Simulation summary

chalcopyrite CuBSe2 was studied in HISS, where its calculated bandgap energy equals 2.77 eV.

The (010) surface of In4GaTe3Se2 (R3m) (8.4 Å film) was studied in DFT (PBEsol), where its calculated bandgap energy equals 0.00 eV.

Within PBEsol0, NaTlCl4 (I41/a) is found to have a calculated bandgap energy of 4.03 eV.

Within HSE06 hybrid DFT, a (100)-oriented surface of barium zincate (BaZnO2) (Pnma, no. 62) (slab thickness = 9.0 Å) is found to have a calculated bandgap energy of 2.33 eV.

Within HSEsol, a (11-20)-oriented surface of VPdS2 (P-6m2, no. 187) (slab thickness = 6.1 Å) is found to have a calculated bandgap energy of 0.00 eV.

Ag2MnSiS4 (I-42m, no. 121) was studied in HSE06 hybrid DFT, where its calculated bandgap energy equals 2.37 eV.

A (110)-oriented surface of magnesium pyrovanadate (Mg2V2O7) (C2/m, no. 12) (slab thickness = 15.1 Å) was studied in HISS, where its calculated bandgap energy equals 5.11 eV.

Pt2AuCu5 (I4/mmm, no. 139) was studied in DFT-LDA, where its calculated bandgap energy equals 0.00 eV.

AgLuTe2 (P-3m1) was studied in PBEsol0, where its calculated bandgap energy equals 1.93 eV.

The (001) surface of Na3BrI2 (Immm) (13.3 Å film) was studied in r2SCAN meta-GGA, where its calculated bandgap energy equals 3.86 eV.

A (001)-oriented surface of ZnSi2O5 (Cmcm, no. 63) (slab thickness = 9.7 Å) was studied in HSE06 hybrid DFT, where its calculated bandgap energy equals 4.93 eV.

Within HSE06 hybrid DFT, a (010)-oriented surface of Ca2CdSb2 (Pnma, no. 62) (slab thickness = 4.6 Å) is found to have a calculated bandgap energy of 1.21 eV.

The (110) surface of ZrAu2 (I4/mmm) (12.5 Å film) was studied in r2SCAN meta-GGA, where its calculated bandgap energy equals 0.00 eV.

NaN3 (R-3m) was studied in DFT (PBEsol), where its calculated bandgap energy equals 4.02 eV.

Within r2SCAN+D3(BJ), ordered ZrIBr0.5Cl0.5 (P1, no. 1) is found to have a calculated bandgap energy of 0.44 eV.

A 2D sheet of NbSnSe4 (C2/m, no. 12) (2L) was studied in DFT-LDA, where its calculated bandgap energy equals 0.00 eV.

A (010)-oriented surface of BaZnIn (C2/m, no. 12) (slab thickness = 10.0 Å) was studied in DFT-LDA, where its calculated bandgap energy equals 0.00 eV.

Within HISS, a (100)-oriented surface of YAu4 (C2/m, no. 12) (slab thickness = 10.0 Å) is found to have a calculated bandgap energy of 0.00 eV.

Mg2Zn4Se4STe (Cm, no. 8) was studied in r2SCANh, where its calculated bandgap energy equals 2.06 eV.

Within HISS, ordered Ga0.4Al0.6P0.2As0.8 (R3m, no. 160) is found to have a calculated bandgap energy of 2.31 eV.

The (11-20) surface of GaBAs2 (P3m1) (11.0 Å film) was studied in DFT (PBEsol), where its calculated bandgap energy equals 0.23 eV.

A (101)-oriented surface of Ir2AuSi2 (I4/mmm, no. 139) (slab thickness = 3.5 Å) was studied in HISS+SOC, where its calculated bandgap energy equals 0.00 eV.

Within DD-r2SCANH, ordered Ba0.5Sr0.5Tl2S2 (P2/m, no. 10) is found to have a calculated bandgap energy of 2.45 eV.

α-UO3 (P-3m1) was studied in DFT (PBEsol), where its calculated bandgap energy equals 1.77 eV. Experimentally, UO3 (P-3m1) has a band gap of 2.26 eV (film, UV-vis spectroscopy).

A (110)-oriented surface of Y2ZnIn (P4/mmm, no. 123) (slab thickness = 12.7 Å) was studied in r2SCAN meta-GGA, where its calculated bandgap energy equals 0.00 eV.

Within HSE06 hybrid DFT, the (010) surface of AgCdInSe3 (Cm) (8.5 Å film) is found to have a calculated bandgap energy of 1.97 eV.

W2SeTe3 (Pm) was studied in r2SCAN+D3(BJ), where its calculated bandgap energy equals 0.00 eV.

Within HISS, a (101)-oriented surface of ordered Ge0.8Si0.2 (I4_1/amd, no. 141) (11.8 Å layer with hydrogen surface passivation) is found to have a calculated bandgap energy of 1.81 eV. When bulk Ge0.8Si0.2 (diamond, random alloy, Fd-3m) is measured, the band gap is 0.85 eV (300 K).

A (10-10)-oriented surface of Fr2ThI6 (P-3m1, no. 164) (slab thickness = 14.5 Å) was studied in HISS, where its calculated bandgap energy equals 4.47 eV.

Within HSE03, Ta5Nb2Co6 (R-3m) is found to have a calculated bandgap energy of 0.00 eV.

Within HSEsol, a (100) film of YTe2 (about 11 Å thick, with Se for the outermost Te) is found to have a calculated bandgap energy of 0.00 eV.

Within HSE06 hybrid DFT, a (110)-oriented surface of Hf2MnIr (P4/mmm, no. 123) (slab thickness = 4.5 Å) is found to have a calculated bandgap energy of 0.00 eV.